Calculated properties

HISS+SOC run on Ca6HfS8 [Fm-3m] finished: calculated Eg = 3.7 eV
HSE06 run on SrAuIn2Ge [I4mm], +0.5% uniaxial strain along [110] finished: volume = 25 A^3/atom
rev-vdW-DF2 run on MoWFe6Si4 [I4/mmm] finished: electronic density of states near the Fermi level (within about 0.4 eV) = 0.616 states/eV per atom, excess enthalpy over a mechanical mixture of P4/mmm WFe3Si2 and P4/mmm MoFe3Si2 = -0.152 meV per atom
r²SCAN run on TaVW2 [P2/m] finished: D_calc = 15.83 g cm⁻³, ⟨dNN⟩ = 2.703 angstrom, lattice constant a = 2.770 angstrom, cell parameter along the b axis = 4.419 angstrom, unit cell dimension c = 5.211 angstrom, cell angle beta (conventional cell) = 99.67 °
HSE06 run on hexagonal Gd2O3 [P-3m1] finished: volume = 14 A^3/atom; vs experimental value: Gd2O3 (Ia-3): volume 15.80 Å³/atom (293 K, diffraction)
DD-RSH-CAM run on MoN2 [P63/mmc], P = 5 GPa finished: calculated Eg^dir = 1.508 eV
B3LYP+SOC run on ZrMnCoGe [F-43m], (001)-plane biaxial strain: +3%, cell clamped out of plane finished: calculated Eg = 1.2 eV
HSE06 run on La2Fe2Al2C [C2/m] finished: minimum optical phonon frequency ω_min at the Γ point (imaginary modes negative) = 110.9 cm⁻¹